First-principles data

compound & space group & system & method & result & experiment \\
\hline
SmSF & #129 & - & GGA-PBEsol & lattice constant a 3.854 Å; lattice constant c 6.832 Å & a = 3.884, c = 6.88 Å (single crystal, 293 K, single-crystal X-ray diffraction) \\
LiYMo3O8 & P3m1 & - & r²SCAN & lattice constant a 5.775 Å; lattice constant c 5.183 Å & a = 5.781, c = 5.153 Å (hexagonal layered Mo3O8 type, powder XRD) \\
FeAl₂B₂ & #127 & Cd_Al defect, 1 out of 16 & GGA-PBEsol & lattice constant a 5.511 Å; lattice constant c 3.166 Å; mean distance from the doped site to its 10 nearest neighbours 2.471 Å; change in volume per atom 1.771 % & - \\
HfPt2S2Se4 & P3m1 & P substituting for S (next to 3 Hf), 1 in 8 & r2SCAN+D3(BJ) & lattice constant a 3.686 Å; lattice constant c 16.24 Å; mean distance from the doped site to its 3 nearest neighbours 2.536 Å; change in volume per atom -2.811 % & - \\
Sn₃Ge₃Se₅Te & #156 & Pb_Sn defect (site 2 of 3), 1 out of 9 & r²SCAN & lattice constant a 4.111 Å; lattice constant c 22.03 Å; mean distance from the doped site to its 6 nearest neighbours 3.183 Å; change in volume per atom 0.523 % & - \\
AuBiOS & #67 & N_O defect, x_N = 25% & r²SCAN & lattice constant a 5.757 Å; lattice constant b 5.604 Å; lattice constant c 9.359 Å; mean distance from the doped site to its 4 nearest neighbours 2.280 Å; change in volume per atom 2.349 % & - \\
stannite-type Cu₂CdSiTe₄ & - & Bi_Cu defect, 1 out of 8 & r²SCAN & lattice constant a 6.265 Å; lattice constant c 12.01 Å; mean distance from the doped site to its 4 nearest neighbours 3.030 Å; change in volume per atom 5.242 % & - \\
Na₂TlPO₄ & #121 & - & HSE & lattice constant a 5.620 Å; lattice constant c 7.486 Å; density 4.850 g/cm³; mean distance to the nearest neighbour 1.907 Å; shortest distance between two atoms 1.549 Å & - \\
Ag₂MnSbSe₄ & #31 & Bi_Se defect (site 1 of 3), x_Bi = 6.25% & GGA-PBEsol & lattice constant a 8.828 Å; lattice constant b 6.951 Å; lattice constant c 6.765 Å; mean distance from the doped site to its 4 nearest neighbours 2.844 Å; change in volume per atom 0.503 % & - \\
Ba₂ThCu₂S₅ & #12 & Zn_Cu defect, 1 out of 6 & r²SCAN & lattice constant a 13.68 Å; lattice constant b 4.108 Å; lattice constant c 9.464 Å; mean distance from the doped site to its 4 nearest neighbours 2.356 Å; change in volume per atom -0.103 % & - \\
InAl₂As₃ & #9 & Ge_In defect, 1 out of 8 & r²SCAN & lattice constant a 7.098 Å; lattice constant b 12.37 Å; lattice constant c 7.089 Å; mean distance from the doped site to its 4 nearest neighbours 2.555 Å; change in volume per atom -0.329 % & - \\
TiNb₂WAl₁₂ & #35 & - & r²SCAN & lattice constant a 5.397 Å; lattice constant b 8.482 Å; lattice constant c 10.79 Å & - \\
TiGaF5 & C2/c & - & GGA-PBEsol & lattice constant a 8.468 Å; lattice constant b 7.460 Å; lattice constant c 7.508 Å & - \\
Cs₂CaSe₂ & #15 & As_Se defect, 1 out of 12 & HSE & lattice constant a 10.94 Å; lattice constant b 14.38 Å; lattice constant c 7.387 Å; mean distance from the doped site to its 2 nearest neighbours 2.963 Å; change in volume per atom 0.632 % & - \\
BeCd₃S₄ & #215 & Se_S defect, 1 out of 16 & r²SCAN & lattice constant a 5.632 Å; mean distance from the doped site to its nearest neighbour 2.288 Å; change in volume per atom 0.894 % & - \\
ZrRhAs & #189 & - & GGA-PBEsol & lattice constant a 6.619 Å; lattice constant c 3.845 Å; density 9.189 g/cm³; mean distance to the nearest neighbour 2.582 Å; shortest distance between two atoms 2.504 Å & - \\
rhombohedral LaGaO₃ & #167 & Nd_La defect, x_Nd = 12.5% & GGA-PBEsol & lattice constant a 5.517 Å; lattice constant c 13.25 Å; mean distance from the doped site to its 3 nearest neighbours 2.351 Å; change in volume per atom -0.362 % & - \\
TaMn4Ru & F-43m & Cu substituting for Ru, 1 in 4 & r²SCAN & lattice constant a 6.627 Å; mean distance from the doped site to its 16 nearest neighbours 2.764 Å; change in volume per atom -0.278 % & - \\
Y₃IrPtAgIn₃ & #143 & - & r²SCAN & lattice constant a 7.725 Å; lattice constant c 3.814 Å & - \\
Hf2Pt2Se3Te5 & Cm & Sb substituting for Te (site 4 of 5), 10% Sb & r2SCAN+rVV10 & lattice constant a 24.77 Å; lattice constant b 3.884 Å; lattice constant c 6.723 Å; mean distance from the doped site to its 3 nearest neighbours 2.893 Å; change in volume per atom -1.937 % & - \\
Ta2W2Ru & I4/mmm & - & r²SCAN & lattice constant a 3.184 Å; lattice constant c 16.00 Å & - \\
ordered Cd₀.₇₅Hg₀.₂₅S₀.₅Te₀.₅ & #38 & Bi_Hg defect, 1 out of 4 & r²SCAN & lattice constant a 4.410 Å; lattice constant b 9.056 Å; lattice constant c 12.29 Å; mean distance from the doped site to its 4 nearest neighbours 2.894 Å; change in volume per atom 1.758 % & - \\
As₂Te₅ & #12 & - & rVV10 & lattice constant a 14.24 Å; lattice constant b 4.135 Å; lattice constant c 9.604 Å & - \\
CaTiGe₂O₇ & #5 & - & r²SCAN & lattice constant a 6.869 Å; lattice constant b 8.440 Å; lattice constant c 4.776 Å & - \\